OsGe [P213], +1.6% equibiaxial strain in (111), other strain components zero
functional: HSE06@PBE
computed energy gap: 0.8 eV

WMoSe2Te2 [P3m1], +2% biaxial strain in the (0001) plane
functional: rev-vdW-DF2
computed energy gap: 0.4 eV

InScAl2N4 [P-42m], lattice parameters set to InGaAl2N4 values
functional: DFT-LDA
computed energy gap: 2.7 eV

sinoite (disilicon dinitride oxide), -1.2% uniaxial strain parallel to [100]
functional: HSE06@PBE
computed energy gap: 6.7 eV

In3P2As [Cm], ordered, space group Cm, 44% unlike pairs
functional: HSE06@PBE
computed energy gap: 0.9 eV

InAlSb2 [R3m]
functional: RPBE
remark: doubtful: the gap is so narrow that the bands may be crossed or inverted
computed energy gap: 0.1 eV

bcc scandium
functional: GGA-PBEsol
computed energy gap: 0.0 eV
measured: Sc (P63/mmc): band gap 0 eV (a metal, no gap)

RhRu2Al6 [C2/m], under an applied pressure of 15 GPa
functional: optB88-vdW
computed energy gap: 0.0 eV

hafnium germanate [Pc]
functional: PBE0@PBE
computed energy gap: 6.3 eV

HfNbV2O8 [C2/m], spin polarization neglected
functional: MS2
computed energy gap: 0.0 eV

MgZnO2 [P3m1]
functional: r²SCAN
computed energy gap: 2.0 eV
measured: Mg0.5Zn0.5O (alloy): band gap 4.5 eV (film)

InGaSb2 [P3m1]
functional: PBE0
remark: doubtful: the run may have ended in a false, metastable or unconverged electronic or spin state
computed energy gap: 0.6 eV
measured: Ga0.5In0.5Sb (alloy, F-43m): band gap 0.34 eV

Pb2FeNbO6 [Pmm2], alternating spin-up and spin-down (001) planes
functional: HSEsol
computed energy gap: 2.1 eV
measured: PbFe0.5Nb0.5O3 (perovskite, Cm): band gap 2.55 eV (powder, UV-Vis spectroscopy)

rutile titanium dioxide
functional: HSE
computed energy gap: 3.3 eV
measured: band gap 3.0 eV (rutile)

H4MnO2Cl2 [C2/m]
functional: GGA-PBEsol
remark: not the ground state
computed energy gap: 1.5 eV

TaNbCN [P-6m2], -2% biaxial strain in the (0001) plane
functional: GGA-PBE
computed energy gap: 0.0 eV

vacancy-ordered double perovskite cesium tellurium iodide, uniaxial ε_[111] = +2%, ε⊥ = 0
functional: PBE0@PBE
computed energy gap: 2.5 eV
measured: unstrained Cs2TeI6 (Fm-3m): optical gap 1.52 eV (optical)

SrBa2F6 [P-3m1], sheared by +3.38% between the [0001] and [11-20] axes
functional: rev-vdW-DF2
computed energy gap: 6.5 eV

YGaP2 [P3m1]
functional: PBE0@PBE
computed energy gap: 2.1 eV

tetragonal SiS2 [I-42d], -4.5% uniaxial strain along [100]
functional: HSEsol
computed energy gap: 3.7 eV

AgCuSn2 [P-3m1]
functional: GGA-PBE
computed energy gap: 0.0 eV

Pt2GeSi [Pmc21], +2% equibiaxial strain in (001), other strain components zero
functional: PW91
computed energy gap: 0.0 eV

Nb2Se3 [P21/m], -1.5% equibiaxial strain in (001), other strain components zero
functional: GFN1-xTB (tight binding)
computed energy gap: 0.0 eV
measured: unstrained Nb2Se3 (P21/m): band gap 0 eV (a metal, no gap)

cadmium chloride [R-3m], -1% (0001) biaxial strain
functional: HSE06@PBE
computed energy gap: 4.8 eV
measured: unstrained CdCl2 (R-3m): band gap 6.4 eV (single crystal, near-normal-incidence reflectance)